{"compound": "orthorhombic lanthanum ferrite", "method": "r2SCAN+D3", "heat of formation [eV/atom]": -2.83, "measured": "formation enthalpy -1351 kJ/mol, or -2.801 eV/atom (compiled experimental thermochemistry)"}